{"formula": "L12 LuGa3", "case": "(111) face, 9.6-Å-thick slab", "observed": "bulk LuGa3 (Pm-3m): band gap = 0 eV (a metal, no gap)", "xc": "LDA", "calculated band gap [eV]": 0.00}
{"formula": "NaLiTaNbO6", "sg": "R3", "xc": "LDA", "calculated band gap [eV]": 3.09}
{"formula": "In5P2As2Sb", "sg": "I-4m2", "case": "(100) face, 8.6-Å-thick slab", "xc": "revTPSS", "calculated band gap [eV]": 0.87}
{"formula": "wurtzite AlAs", "sg": "P63mc", "observed": "AlAs (F-43m): band gap = 2.16 eV (298 K)", "xc": "GGA-PBEsol", "calculated band gap [eV]": 1.59}
{"formula": "ScGe2SbSe5", "sg": "P3m1", "case": "ultrathin sheet, 2 monolayers", "xc": "vdW-DF-cx", "calculated band gap [eV]": 0.00}
{"formula": "InAl2PAs2", "sg": "Imm2", "case": "(100) face, 8.2-Å-thick slab", "xc": "HSE", "calculated band gap [eV]": 1.93}
{"formula": "BN", "sg": "P-6m2", "observed": "optical gap = 6.04 eV (deep-UV cryogenic micro-photoluminescence of the exciton)", "xc": "PBE0@PBE", "calculated band gap [eV]": 6.42}
{"formula": "Heusler LuCu2In", "sg": "Fm-3m", "case": "(110) face, 9.3-Å-thick slab", "xc": "PBE+D3(BJ)", "calculated band gap [eV]": 0.00}